Relaxed structures from a DFT study of interstitial Co in Bi2Se3 (R-3m)

They can include metastable forms and reference structures, such as a clean host or a free molecule. Learned potentials proposed many of the starting structures, and made any amorphous part.

A periodic cell (Bi20CoSe30, charge +3, net moment 4 μB), relaxed in DD-RSH-CAM:
51
Lattice="-10.3616 3.5894 0 -4.1447 -4.7858 -9.76 -6.217 -5.9823 9.76" pbc="T T T"
Bi -12.475 -2.411 -7.865
Bi -8.356 -2.293 -7.837
Se -6.113 -3.476 -6.373
Se -12.563 0.099 -6.4
Se -14.48 -3.599 -6.264
Se -10.396 -3.523 -6.287
Co -4.144 -2.372 -4.892
Se -16.616 -4.731 -3.551
Se -8.316 -4.764 -3.528
Se -12.466 -4.734 -3.523
Se -10.316 -1.25 -3.488
Se -6.083 -1.258 -3.382
Se -14.486 -1.053 -3.425
Bi -18.665 -5.965 -2.015
Bi -10.4 -5.956 -2.003
Bi -14.542 -5.908 -2.006
Bi -6.266 -5.92 -2.008
Bi -8.288 -2.452 -1.898
Bi -12.361 -2.372 -1.946
Bi -10.287 1.134 -1.945
Bi -4.117 -2.373 -1.601
Se -12.511 -7.149 -0.114
Se -8.264 -7.128 -0.107
Se -10.35 -3.575 -0.062
Se -16.581 -7.177 -0.011
Se -14.513 -3.567 0.039
Se -8.279 0.038 -0.012
Se -6.236 -3.604 0.082
Se -12.349 0.008 0.09
Se -4.117 0.071 0.06
Bi -10.381 -8.356 1.577
Bi -12.499 -4.769 1.923
Bi -16.574 -4.689 1.875
Bi -8.23 -4.809 1.982
Bi -14.458 -1.185 1.978
Bi -10.317 -1.233 1.982
Bi -6.195 -1.177 1.993
Bi -2.014 -1.207 1.96
Se -10.375 -6.087 3.4
Se -6.182 -5.964 3.504
Se -14.546 -5.891 3.463
Se -12.394 -2.408 3.499
Se -8.242 -2.41 3.528
Se -4.114 -2.338 3.508
Se -6.237 -3.606 6.229
Se -10.379 -3.542 6.243
Se -14.464 -3.62 6.266
Se -8.387 -7.256 6.351
Bi -12.384 -4.729 7.845
Bi -8.339 -4.74 7.777
Se -16.595 -2.425 9.677

A periodic cell (Bi20CoSe30, charge +2, net moment 3 μB), relaxed in DD-RSH-CAM with forces of up to 0.13 eV/Å left:
51
Lattice="-10.3616 3.5894 0 -4.1447 -4.7858 -9.76 -6.217 -5.9823 9.76" pbc="T T T"
Bi -12.579 -2.344 -7.896
Bi -8.103 -2.338 -7.917
Se -10.345 -3.586 -6.686
Se -14.464 -3.557 -6.273
Se -6.172 -3.57 -6.269
Se -12.422 -0.01 -6.252
Co -10.317 -3.601 -4.284
Se -16.528 -4.821 -3.458
Se -12.326 -4.762 -3.397
Se -8.297 -4.778 -3.417
Se -14.441 -1.253 -3.411
Se -10.32 -1.26 -3.396
Se -6.198 -1.246 -3.444
Bi -18.643 -5.966 -1.97
Bi -4.091 -2.396 -1.924
Bi -14.598 -6.097 -1.837
Bi -6.05 -6.094 -1.821
Bi -10.294 -6.042 -1.815
Bi -12.407 -2.365 -1.786
Bi -8.202 -2.38 -1.787
Bi -10.34 1.324 -1.819
Se -16.502 -7.16 -0.05
Se -12.386 -7.162 0.008
Se -8.231 -7.218 0.03
Se -6.163 -3.665 0.016
Se -14.52 -3.609 -0.006
Se -8.265 0.005 0.015
Se -4.103 -0.011 -0.001
Se -10.307 -3.605 0.07
Se -12.394 0.011 0.051
Bi -6.173 -1.367 1.837
Bi -10.307 -8.344 2
Bi -16.535 -4.811 2.003
Bi -12.351 -4.795 2.009
Bi -8.22 -4.816 1.965
Bi -14.435 -1.233 2.012
Bi -10.302 -1.218 1.952
Bi -2.091 -1.204 1.959
Se -14.443 -5.993 3.505
Se -10.325 -5.982 3.54
Se -6.158 -6.001 3.527
Se -12.361 -2.395 3.531
Se -8.228 -2.415 3.485
Se -4.118 -2.405 3.507
Se -8.257 -7.176 6.299
Se -14.51 -3.608 6.303
Se -10.394 -3.616 6.267
Se -6.2 -3.577 6.283
Bi -12.44 -4.83 7.827
Bi -8.318 -4.762 7.78
Se -6.237 -5.986 9.709

A periodic cell (Bi20CoSe30, charge +1, net moment 2 μB), relaxed in DD-RSH-CAM:
51
Lattice="-10.3616 3.5894 0 -4.1447 -4.7858 -9.76 -6.217 -5.9823 9.76" pbc="T T T"
Bi -12.458 -2.396 -7.859
Bi -8.313 -2.339 -7.846
Se -14.485 -3.587 -6.29
Se -10.363 -3.545 -6.312
Se -6.153 -3.524 -6.327
Se -12.487 0.061 -6.333
Co -4.144 -2.375 -4.896
Se -16.608 -4.757 -3.493
Se -12.441 -4.755 -3.487
Se -8.302 -4.777 -3.492
Se -10.344 -1.218 -3.476
Se -6.155 -1.219 -3.452
Se -14.491 -1.123 -3.466
Bi -18.675 -5.963 -1.962
Bi -10.389 -5.963 -1.954
Bi -14.529 -5.929 -1.955
Bi -6.248 -5.943 -1.963
Bi -12.396 -2.365 -1.944
Bi -8.283 -2.419 -1.917
Bi -10.327 1.185 -1.936
Bi -4.138 -2.367 -1.785
Se -12.463 -7.154 -0.06
Se -8.257 -7.135 -0.057
Se -16.566 -7.174 -0.007
Se -14.513 -3.574 0.022
Se -10.348 -3.567 -0.046
Se -6.242 -3.595 0.034
Se -12.398 0.013 0.037
Se -8.294 0.033 -0.016
Se -4.132 0.051 0.022
Bi -10.363 -8.367 1.761
Bi -12.467 -4.778 1.92
Bi -8.246 -4.784 1.94
Bi -16.574 -4.721 1.894
Bi -14.476 -1.18 1.93
Bi -10.326 -1.21 1.932
Bi -6.189 -1.181 1.939
Bi -2.023 -1.199 1.93
Se -10.368 -6.019 3.44
Se -6.198 -5.954 3.473
Se -14.517 -5.921 3.457
Se -12.418 -2.385 3.459
Se -8.254 -2.384 3.475
Se -4.118 -2.35 3.465
Se -8.347 -7.207 6.307
Se -14.497 -3.594 6.282
Se -10.375 -3.556 6.272
Se -6.233 -3.593 6.268
Bi -12.408 -4.746 7.834
Bi -8.324 -4.744 7.808
Se -16.583 -2.406 9.715

A periodic cell (Bi20CoSe30, charge +1, net moment 2 μB), relaxed in DD-RSH-CAM:
51
Lattice="-10.3616 3.5894 0 -4.1447 -4.7858 -9.76 -6.217 -5.9823 9.76" pbc="T T T"
Bi -12.473 -2.418 -7.869
Bi -8.334 -2.31 -7.843
Se -6.088 -3.483 -6.381
Se -12.55 0.097 -6.377
Se -14.48 -3.604 -6.295
Se -10.375 -3.536 -6.322
Co -4.143 -2.374 -4.894
Se -8.302 -4.775 -3.489
Se -16.613 -4.748 -3.491
Se -12.442 -4.744 -3.486
Se -10.334 -1.234 -3.47
Se -6.093 -1.254 -3.409
Se -14.482 -1.045 -3.42
Bi -18.677 -5.972 -1.974
Bi -10.397 -5.964 -1.976
Bi -14.54 -5.91 -1.974
Bi -6.255 -5.937 -1.975
Bi -12.378 -2.369 -1.933
Bi -8.29 -2.437 -1.903
Bi -10.305 1.156 -1.939
Bi -4.143 -2.362 -1.601
Se -12.481 -7.151 -0.085
Se -8.227 -7.117 -0.087
Se -10.352 -3.565 -0.064
Se -10.377 3.548 -0.07
Se -16.562 -7.181 -0.006
Se -14.509 -3.576 0.041
Se -8.298 0.04 -0.017
Se -4.122 0.08 0.047
Se -6.271 -3.613 0.064
Se -12.38 0.011 0.063
Bi -10.36 -8.372 1.576
Bi -12.485 -4.774 1.909
Bi -16.566 -4.702 1.882
Bi -2.006 -1.216 1.933
Bi -8.239 -4.789 1.953
Bi -14.468 -1.179 1.952
Bi -10.315 -1.229 1.952
Bi -6.187 -1.172 1.95
Se -10.377 -6.097 3.393
Se -6.199 -5.956 3.47
Se -14.527 -5.906 3.451
Se -12.417 -2.396 3.459
Se -8.249 -2.393 3.473
Se -4.114 -2.348 3.455
Se -14.484 -3.604 6.293
Se -6.237 -3.595 6.278
Se -10.381 -3.538 6.276
Se -8.413 -7.247 6.361
Bi -12.393 -4.723 7.845
Bi -8.342 -4.726 7.804

A periodic cell (Bi20CoSe30, net moment 1 μB), relaxed in DD-RSH-CAM:
51
Lattice="-10.3616 3.5894 0 -4.1447 -4.7858 -9.76 -6.217 -5.9823 9.76" pbc="T T T"
Bi -12.403 -2.547 -7.927
Bi -8.301 -2.401 -7.828
Se -12.446 0.067 -6.374
Se -14.463 -3.586 -6.304
Se -10.352 -3.611 -6.296
Se -6.208 -3.557 -6.314
Se -16.618 -4.802 -3.511
Se -12.461 -4.769 -3.503
Se -8.309 -4.805 -3.501
Se -14.525 -1.186 -3.471
Se -10.334 -1.2 -3.497
Se -6.204 -1.236 -3.459
Bi -10.392 -5.953 -1.954
Bi -6.244 -5.997 -1.984
Bi -14.541 -5.948 -2
Bi -12.445 -2.364 -2.002
Bi -8.308 -2.43 -1.99
Bi -18.674 -5.979 -1.946
Bi -4.279 -2.45 -1.808
Bi -10.209 1.116 -1.837
Se -8.317 -7.172 -0.064
Se -16.586 -7.205 -0.044
Se -12.468 -7.106 -0.001
Se -14.467 -3.577 -0.004
Se -10.378 -3.562 -0.016
Se -6.24 -3.626 0.009
Se -4.14 -0.009 0.025
Se -10.339 3.559 -0.001
Se -12.447 -0.03 0.059
Se -8.217 -0.015 0.053
Bi -10.418 -8.404 1.803
Bi -16.568 -4.819 1.759
Bi -12.545 -4.685 1.836
Bi -8.327 -4.747 1.799
Bi -14.386 -1.11 1.841
Bi -2.026 -1.175 1.935
Bi -10.322 -1.224 1.969
Bi -6.147 -1.249 1.992
Se -10.325 -6.025 3.422
Se -6.281 -6.022 3.389
Se -14.538 -5.929 3.386
Se -12.44 -2.365 3.449
Se -8.268 -2.429 3.463
Se -4.067 -2.394 3.487
Co -8.277 -7.177 4.295
Se -14.504 -3.646 6.321
Se -10.33 -3.598 6.289
Se -6.25 -3.585 6.311
Se -8.274 -7.186 6.69
Bi -12.38 -4.794 7.816
Bi -8.3 -4.624 7.964

A periodic cell (Bi20CoSe30, charge -1, net moment 4 μB), relaxed in DD-RSH-CAM:
51
Lattice="-10.3616 3.5894 0 -4.1447 -4.7858 -9.76 -6.217 -5.9823 9.76" pbc="T T T"
Bi -12.404 -2.529 -7.93
Bi -8.296 -2.402 -7.837
Se -12.439 0.072 -6.393
Se -14.459 -3.58 -6.314
Se -10.353 -3.608 -6.312
Se -6.2 -3.56 -6.345
Se -16.612 -4.813 -3.49
Se -12.45 -4.765 -3.48
Se -8.299 -4.803 -3.47
Se -14.518 -1.182 -3.451
Se -10.343 -1.197 -3.483
Se -6.193 -1.234 -3.453
Bi -14.537 -5.953 -1.996
Bi -6.242 -6 -1.988
Bi -12.439 -2.36 -1.988
Bi -8.298 -2.409 -1.971
Bi -18.673 -5.991 -1.942
Bi -10.388 -5.955 -1.941
Bi -4.276 -2.445 -1.783
Bi -10.227 1.107 -1.825
Se -8.302 -7.18 -0.07
Se -16.583 -7.197 -0.041
Se -12.462 -7.102 0.006
Se -14.462 -3.582 -0.002
Se -10.373 -3.561 -0.017
Se -6.266 -3.64 0.005
Se -8.212 -0.011 0.042
Se -4.137 -0.005 0.03
Se -10.339 3.566 0.004
Se -12.447 -0.038 0.063
Bi -10.412 -8.397 1.768
Bi -16.562 -4.827 1.753
Bi -8.329 -4.754 1.792
Bi -12.537 -4.695 1.834
Bi -14.417 -1.128 1.849
Bi -2.027 -1.184 1.927
Bi -10.315 -1.208 1.96
Bi -6.151 -1.236 1.977
Se -10.332 -6.022 3.401
Se -6.298 -6.027 3.393
Se -14.529 -5.94 3.379
Se -12.443 -2.352 3.423
Se -8.264 -2.422 3.441
Se -4.081 -2.398 3.465
Co -8.312 -7.172 4.302
Se -14.501 -3.657 6.338
Se -10.327 -3.593 6.295
Se -6.242 -3.585 6.328
Se -8.291 -7.192 6.703
Bi -12.388 -4.798 7.815
Bi -8.302 -4.626 7.96

A periodic cell (Bi20CoSe30, charge +3, net moment 2 μB), relaxed in DD-RSH-CAM:
51
Lattice="-10.3616 3.5894 0 -4.1447 -4.7858 -9.76 -6.217 -5.9823 9.76" pbc="T T T"
Bi -12.488 -2.441 -7.866
Bi -8.357 -2.318 -7.843
Se -6.134 -3.495 -6.368
Se -12.58 0.087 -6.387
Se -14.485 -3.62 -6.259
Se -10.396 -3.544 -6.291
Co -4.141 -2.393 -4.884
Se -16.624 -4.755 -3.539
Se -12.463 -4.752 -3.517
Se -8.317 -4.782 -3.509
Se -10.328 -1.258 -3.474
Se -6.063 -1.284 -3.381
Se -14.49 -1.08 -3.415
Bi -18.673 -5.981 -2.003
Bi -10.412 -5.974 -1.993
Bi -6.269 -5.953 -1.99
Bi -14.546 -5.924 -1.991
Bi -8.293 -2.473 -1.889
Bi -12.36 -2.39 -1.939
Bi -10.284 1.122 -1.924
Bi -4.116 -2.389 -1.602
Se -12.521 -7.162 -0.107
Se -8.262 -7.15 -0.087
Se -10.335 -3.592 -0.059
Se -10.376 3.537 -0.079
Se -16.588 -7.192 -0.025
Se -8.271 0.012 0.017
Se -14.525 -3.588 0.05
Se -6.236 -3.619 0.08
Se -12.339 -0.018 0.1
Se -4.122 0.051 0.071
Bi -10.384 -8.382 1.594
Bi -12.503 -4.791 1.931
Bi -16.565 -4.706 1.882
Bi -8.228 -4.814 1.983
Bi -10.313 -1.255 1.983
Bi -14.45 -1.206 1.984
Bi -6.188 -1.201 1.996
Bi -2.019 -1.228 1.957
Se -10.37 -6.1 3.406
Se -6.183 -5.988 3.503
Se -14.533 -5.922 3.469
Se -12.398 -2.427 3.506
Se -8.237 -2.424 3.533
Se -4.101 -2.363 3.514
Se -6.251 -3.62 6.237
Se -14.465 -3.636 6.281
Se -10.374 -3.561 6.256
Se -8.365 -7.274 6.362
Bi -8.331 -4.755 7.796
Bi -12.375 -4.741 7.857

A periodic cell (Bi20CoSe30, charge +3), relaxed in HSE06:
51
Lattice="-10.3616 3.5894 0 -4.1447 -4.7858 -9.76 -6.217 -5.9823 9.76" pbc="T T T"
Bi -8.36 -2.314 -7.861
Bi -12.506 -2.405 -7.845
Se -14.463 -3.636 -6.292
Se -10.382 -3.528 -6.332
Se -5.943 -3.396 -6.306
Se -12.672 0.198 -6.277
Co -4.145 -2.373 -4.893
Se -8.334 -4.751 -3.499
Se -16.632 -4.74 -3.504
Se -12.445 -4.727 -3.483
Se -5.972 -1.357 -3.509
Se -10.301 -1.245 -3.459
Se -14.469 -0.884 -3.516
Bi -18.693 -5.962 -1.983
Bi -10.425 -5.978 -1.964
Bi -14.547 -5.899 -1.966
Bi -6.308 -5.916 -2.042
Bi -12.333 -2.353 -1.973
Bi -8.276 -2.454 -1.902
Bi -10.282 1.155 -1.92
Bi -4.142 -2.37 -1.634
Se -10.364 -3.528 -0.158
Se -12.495 -7.186 -0.138
Se -8.184 -7.086 -0.135
Se -10.378 3.538 -0.082
Se -16.517 -7.242 -0.017
Se -8.343 0.1 -0.008
Se -14.495 -3.614 0.135
Se -6.317 -3.645 0.116
Se -12.365 0.046 0.116
Se -4.12 0.091 0.058
Bi -10.358 -8.359 1.608
Bi -16.585 -4.686 1.88
Bi -14.433 -1.164 1.939
Bi -10.313 -1.241 1.942
Bi -12.528 -4.791 1.953
Bi -8.188 -4.813 2.016
Bi -6.168 -1.178 1.962
Bi -1.974 -1.212 1.953
Se -14.561 -5.896 3.438
Se -10.394 -6.261 3.494
Se -6.164 -5.979 3.475
Se -12.415 -2.414 3.46
Se -8.227 -2.4 3.481
Se -4.106 -2.329 3.463
Se -8.558 -7.334 6.282
Se -14.479 -3.611 6.311
Se -6.247 -3.617 6.273
Se -10.395 -3.504 6.268
Bi -12.353 -4.732 7.821
Bi -8.379 -4.732 7.784

A periodic cell (Bi20CoSe30, charge +2, atomic moments summing to 2.8 μB), relaxed in HSE06 with forces of up to 0.10 eV/Å left:
51
Lattice="-10.3616 3.5894 0 -4.1447 -4.7858 -9.76 -6.217 -5.9823 9.76" pbc="T T T"
Bi -12.561 -2.358 -7.888
Bi -8.112 -2.343 -7.912
Se -10.341 -3.585 -6.625
Se -14.463 -3.557 -6.304
Se -6.165 -3.574 -6.302
Se -12.422 -0.006 -6.287
Co -10.319 -3.601 -4.265
Se -16.535 -4.821 -3.43
Se -8.334 -4.759 -3.413
Se -12.293 -4.744 -3.395
Se -10.321 -1.298 -3.394
Se -14.437 -1.249 -3.379
Se -6.198 -1.244 -3.412
Bi -18.643 -5.964 -1.949
Bi -4.094 -2.395 -1.902
Bi -14.602 -6.101 -1.832
Bi -6.05 -6.089 -1.816
Bi -10.295 -6.031 -1.808
Bi -12.4 -2.373 -1.785
Bi -8.211 -2.385 -1.782
Bi -10.338 1.326 -1.817
Se -16.488 -7.154 -0.052
Se -12.396 -7.167 0.009
Se -8.232 -7.213 0.027
Se -6.167 -3.653 0.025
Se -14.532 -3.601 -0.017
Se -12.391 0.007 0.044
Se -8.263 0.004 0.016
Se -4.107 -0.01 0.007
Se -10.309 -3.604 0.07
Bi -6.172 -1.353 1.844
Bi -8.219 -4.815 1.946
Bi -10.303 -1.22 1.934
Bi -2.091 -1.208 1.937
Bi -10.308 -8.344 1.978
Bi -16.536 -4.805 1.983
Bi -12.351 -4.799 1.988
Bi -14.437 -1.228 1.992
Se -14.443 -5.985 3.471
Se -10.328 -5.986 3.504
Se -6.158 -5.999 3.495
Se -12.363 -2.399 3.495
Se -8.231 -2.419 3.455
Se -4.112 -2.406 3.481
Se -8.263 -7.174 6.33
Se -14.503 -3.602 6.332
Se -10.391 -3.624 6.298
Se -6.202 -3.579 6.321
Bi -12.438 -4.831 7.845
Bi -8.317 -4.767 7.805
Se -16.585 -2.42 9.711

A periodic cell (Bi20CoSe30, charge +1, atomic moments summing to 2 μB), relaxed in HSE06:
51
Lattice="-10.3616 3.5894 0 -4.1447 -4.7858 -9.76 -6.217 -5.9823 9.76" pbc="T T T"
Bi -12.445 -2.392 -7.861
Bi -8.314 -2.343 -7.853
Se -14.478 -3.591 -6.317
Se -10.359 -3.547 -6.321
Se -6.126 -3.506 -6.328
Se -12.522 0.078 -6.331
Co -4.146 -2.375 -4.895
Se -16.597 -4.757 -3.474
Se -12.45 -4.751 -3.457
Se -8.299 -4.772 -3.471
Se -10.346 -1.217 -3.463
Se -6.123 -1.238 -3.45
Se -14.489 -1.089 -3.463
Bi -6.246 -5.944 -1.962
Bi -18.661 -5.961 -1.948
Bi -10.388 -5.953 -1.936
Bi -14.535 -5.934 -1.934
Bi -12.392 -2.354 -1.938
Bi -8.287 -2.411 -1.913
Bi -10.335 1.18 -1.933
Bi -4.13 -2.367 -1.774
Se -12.462 -7.161 -0.063
Se -8.251 -7.133 -0.056
Se -16.562 -7.183 -0.002
Se -14.513 -3.58 0.026
Se -10.347 -3.561 -0.049
Se -6.248 -3.598 0.035
Se -12.398 0.021 0.04
Se -8.299 0.043 -0.021
Se -4.131 0.049 0.021
Bi -10.364 -8.358 1.753
Bi -12.463 -4.785 1.915
Bi -8.258 -4.791 1.938
Bi -16.578 -4.73 1.887
Bi -14.465 -1.185 1.915
Bi -10.33 -1.212 1.91
Bi -6.194 -1.171 1.924
Bi -2.025 -1.197 1.932
Se -10.374 -6.051 3.446
Se -6.198 -5.956 3.443
Se -14.514 -5.925 3.433
Se -12.411 -2.392 3.44
Se -8.258 -2.384 3.444
Se -4.129 -2.353 3.44
Se -8.371 -7.224 6.303
Se -14.5 -3.593 6.308
Se -6.23 -3.592 6.303
Se -10.382 -3.549 6.287
Bi -8.338 -4.75 7.805
Bi -12.406 -4.747 7.841
Se -16.583 -2.405 9.715

A periodic cell (Bi20CoSe30, atomic moments summing to 1.2 μB), relaxed in HSE06:
51
Lattice="-10.3616 3.5894 0 -4.1447 -4.7858 -9.76 -6.217 -5.9823 9.76" pbc="T T T"
Bi -12.412 -2.46 -7.915
Bi -8.239 -2.428 -7.854
Se -10.347 -3.618 -6.367
Se -14.474 -3.594 -6.342
Se -6.188 -3.558 -6.322
Se -12.366 0.036 -6.259
Se -16.57 -4.814 -3.483
Se -12.453 -4.788 -3.474
Se -8.29 -4.786 -3.48
Se -14.486 -1.199 -3.475
Se -10.35 -1.226 -3.431
Se -6.267 -1.231 -3.417
Bi -6.219 -5.998 -1.986
Bi -18.648 -5.966 -1.944
Bi -14.482 -5.976 -1.914
Bi -10.372 -5.984 -1.943
Bi -4.236 -2.454 -1.878
Bi -12.417 -2.406 -1.924
Bi -8.304 -2.438 -1.914
Bi -10.295 1.234 -1.936
Se -8.264 -7.2 -0.135
Se -16.587 -7.19 -0.021
Se -12.408 -7.158 -0.021
Se -14.499 -3.578 0.019
Se -10.385 -3.616 0.001
Se -6.207 -3.631 -0.028
Se -12.472 -0.022 0.037
Se -8.299 0.044 0.006
Se -4.128 -0.008 -0.018
Bi -14.419 -1.137 1.812
Bi -16.53 -4.815 1.876
Bi -12.455 -4.761 1.852
Bi -10.308 -1.254 1.934
Bi -6.204 -1.261 1.917
Bi -2.01 -1.139 1.911
Bi -10.203 -8.251 1.984
Bi -8.316 -5.01 2.022
Se -14.514 -5.976 3.401
Se -12.429 -2.372 3.401
Se -8.259 -2.427 3.448
Se -4.103 -2.365 3.413
Se -6.2 -6.081 3.501
Se -10.669 -5.838 3.825
Co -8.588 -6.959 3.887
Se -14.492 -3.652 6.285
Se -10.367 -3.571 6.325
Se -6.223 -3.594 6.288
Se -8.306 -7.162 6.355
Bi -12.408 -4.789 7.858
Bi -8.279 -4.741 7.868
Se -16.556 -2.382 9.739

A periodic cell (Bi20CoSe30, charge -1), relaxed in HSE06 with forces of up to 0.12 eV/Å left:
51
Lattice="-10.3616 3.5894 0 -4.1447 -4.7858 -9.76 -6.217 -5.9823 9.76" pbc="T T T"
Bi -12.43 -2.423 -7.907
Bi -8.251 -2.389 -7.858
Se -14.488 -3.596 -6.367
Se -10.356 -3.604 -6.382
Se -6.212 -3.557 -6.329
Se -12.39 -0.008 -6.06
Se -16.577 -4.802 -3.484
Se -12.483 -4.777 -3.456
Se -8.289 -4.771 -3.474
Se -14.509 -1.208 -3.476
Se -10.338 -1.252 -3.428
Se -6.261 -1.223 -3.414
Bi -6.235 -5.994 -1.984
Bi -10.347 1.23 -1.974
Bi -18.647 -5.961 -1.943
Bi -14.494 -5.987 -1.89
Bi -10.378 -5.984 -1.942
Bi -12.428 -2.422 -1.879
Bi -8.307 -2.419 -1.901
Bi -4.208 -2.443 -1.926
Se -8.299 -7.199 -0.185
Se -12.423 -7.182 -0.065
Se -6.143 -3.606 -0.065
Se -16.618 -7.167 -0.029
Se -14.491 -3.594 0.033
Se -10.392 -3.61 -0.033
Se -12.467 -0.023 0.034
Se -4.115 -0.006 -0.031
Se -8.317 0.065 0.001
Bi -12.498 -4.801 1.842
Bi -14.464 -1.17 1.83
Bi -10.329 -1.268 1.912
Bi -6.214 -1.247 1.897
Bi -2.028 -1.13 1.885
Bi -10.132 -8.239 2.095
Bi -8.287 -5.039 2.124
Bi -16.752 -4.69 2.074
Se -14.507 -5.975 3.408
Se -12.428 -2.41 3.39
Se -4.123 -2.365 3.393
Se -8.256 -2.386 3.456
Co -8.349 -7.071 3.699
Se -6.116 -6.006 3.685
Se -10.468 -5.929 3.72
Se -8.284 -7.159 6.19
Se -14.486 -3.67 6.293
Se -10.38 -3.566 6.327
Se -6.23 -3.581 6.271
Bi -8.281 -4.772 7.811
Bi -12.429 -4.765 7.893
Se -16.568 -2.404 9.704

A periodic cell (Bi20CoSe30, charge +3, atomic moments summing to 2.2 μB), relaxed in HSE06:
51
Lattice="-10.3616 3.5894 0 -4.1447 -4.7858 -9.76 -6.217 -5.9823 9.76" pbc="T T T"
Bi -12.494 -2.429 -7.869
Bi -8.355 -2.321 -7.849
Se -6.105 -3.475 -6.356
Se -12.6 0.106 -6.369
Se -14.487 -3.621 -6.285
Se -10.397 -3.546 -6.317
Co -4.141 -2.394 -4.884
Se -16.619 -4.756 -3.511
Se -12.457 -4.751 -3.487
Se -8.313 -4.784 -3.481
Se -10.325 -1.259 -3.453
Se -6.043 -1.303 -3.399
Se -14.486 -1.049 -3.421
Bi -18.67 -5.982 -1.982
Bi -10.412 -5.978 -1.971
Bi -6.263 -5.952 -1.982
Bi -14.542 -5.927 -1.967
Bi -8.284 -2.474 -1.883
Bi -12.358 -2.383 -1.936
Bi -10.287 1.124 -1.919
Bi -4.118 -2.389 -1.622
Se -12.518 -7.173 -0.113
Se -8.248 -7.146 -0.088
Se -10.336 -3.579 -0.073
Se -10.374 3.536 -0.078
Se -16.573 -7.208 -0.022
Se -8.286 0.028 0.015
Se -14.525 -3.601 0.065
Se -6.251 -3.622 0.081
Se -12.343 -0.007 0.105
Se -4.125 0.051 0.072
Bi -10.383 -8.382 1.614
Bi -12.503 -4.799 1.927
Bi -16.574 -4.704 1.877
Bi -2.019 -1.218 1.95
Bi -8.232 -4.817 1.975
Bi -10.317 -1.251 1.959
Bi -14.449 -1.203 1.963
Bi -6.193 -1.2 1.976
Se -10.374 -6.131 3.411
Se -14.535 -5.921 3.447
Se -6.185 -5.984 3.475
Se -12.403 -2.429 3.476
Se -8.243 -2.424 3.506
Se -4.109 -2.361 3.484
Se -8.394 -7.294 6.349
Se -14.463 -3.634 6.308
Se -10.374 -3.559 6.281
Se -6.244 -3.624 6.267
Bi -8.333 -4.765 7.804
Bi -12.369 -4.753 7.86

A periodic cell (Bi20CoSe30, charge +3), relaxed in DD-RSH-CAM with forces of up to 0.10 eV/Å left:
51
Lattice="-10.3616 3.5894 0 -4.1447 -4.7858 -9.76 -6.217 -5.9823 9.76" pbc="T T T"
Bi -8.355 -2.309 -7.866
Bi -12.503 -2.412 -7.847
Se -14.466 -3.635 -6.299
Se -10.375 -3.528 -6.341
Se -5.952 -3.404 -6.329
Se -12.673 0.194 -6.299
Co -4.154 -2.376 -4.895
Se -8.339 -4.756 -3.494
Se -16.627 -4.739 -3.499
Se -12.442 -4.727 -3.469
Se -5.975 -1.349 -3.488
Se -14.478 -0.893 -3.5
Se -10.299 -1.244 -3.442
Bi -18.69 -5.958 -1.985
Bi -10.42 -5.978 -1.962
Bi -14.546 -5.901 -1.966
Bi -6.315 -5.914 -2.038
Bi -12.333 -2.353 -1.966
Bi -8.278 -2.461 -1.897
Bi -10.289 1.152 -1.918
Bi -4.142 -2.372 -1.606
Se -10.365 -3.532 -0.152
Se -12.489 -7.177 -0.134
Se -8.192 -7.091 -0.131
Se -10.375 3.542 -0.082
Se -16.527 -7.231 -0.013
Se -8.333 0.09 -0.014
Se -14.491 -3.609 0.128
Se -6.313 -3.64 0.113
Se -12.368 0.037 0.112
Se -4.121 0.088 0.057
Bi -10.361 -8.358 1.579
Bi -12.527 -4.791 1.948
Bi -16.58 -4.679 1.872
Bi -14.435 -1.165 1.938
Bi -10.312 -1.241 1.945
Bi -1.976 -1.222 1.95
Bi -8.181 -4.816 2.013
Bi -6.166 -1.182 1.963
Se -14.562 -5.895 3.425
Se -10.387 -6.257 3.478
Se -6.158 -5.974 3.471
Se -12.416 -2.413 3.45
Se -8.227 -2.402 3.473
Se -4.101 -2.329 3.462
Se -8.559 -7.328 6.3
Se -14.484 -3.61 6.319
Se -6.25 -3.618 6.279
Se -10.391 -3.504 6.272
Bi -12.353 -4.721 7.825
Bi -8.379 -4.723 7.786

A periodic cell (Bi20CoSe30, charge +2, atomic moments summing to 2.9 μB), relaxed in DD-RSH-CAM with forces of up to 0.13 eV/Å left:
51
Lattice="-10.3616 3.5894 0 -4.1447 -4.7858 -9.76 -6.217 -5.9823 9.76" pbc="T T T"
Bi -12.572 -2.352 -7.902
Bi -8.107 -2.339 -7.924
Se -10.342 -3.588 -6.675
Se -14.463 -3.559 -6.299
Se -6.167 -3.569 -6.298
Se -12.421 -0.008 -6.284
Co -10.314 -3.613 -4.268
Se -16.533 -4.82 -3.432
Se -12.321 -4.759 -3.372
Se -8.302 -4.779 -3.389
Se -14.439 -1.25 -3.386
Se -10.321 -1.275 -3.377
Se -6.199 -1.242 -3.418
Bi -18.645 -5.963 -1.953
Bi -4.093 -2.394 -1.907
Bi -14.603 -6.099 -1.826
Bi -6.046 -6.094 -1.808
Bi -10.297 -6.042 -1.799
Bi -12.406 -2.367 -1.777
Bi -8.203 -2.38 -1.774
Bi -10.341 1.326 -1.812
Se -16.499 -7.157 -0.05
Se -12.393 -7.164 0.009
Se -8.23 -7.216 0.028
Se -6.164 -3.659 0.019
Se -14.521 -3.608 -0.009
Se -12.393 0.013 0.047
Se -8.266 0.005 0.013
Se -4.105 -0.009 0.003
Se -10.307 -3.604 0.068
Bi -6.173 -1.361 1.829
Bi -8.218 -4.814 1.946
Bi -10.302 -1.219 1.933
Bi -2.088 -1.205 1.941
Bi -10.308 -8.344 1.98
Bi -16.532 -4.808 1.985
Bi -12.349 -4.797 1.99
Bi -14.435 -1.231 1.993
Se -14.441 -5.989 3.477
Se -10.324 -5.984 3.51
Se -6.157 -6 3.497
Se -12.36 -2.396 3.5
Se -8.23 -2.416 3.456
Se -4.116 -2.406 3.478
Se -8.262 -7.171 6.325
Se -14.509 -3.602 6.327
Se -10.395 -3.618 6.294
Se -6.203 -3.578 6.311
Bi -12.442 -4.828 7.842
Bi -8.319 -4.762 7.8
Se -6.231 -5.997 9.71
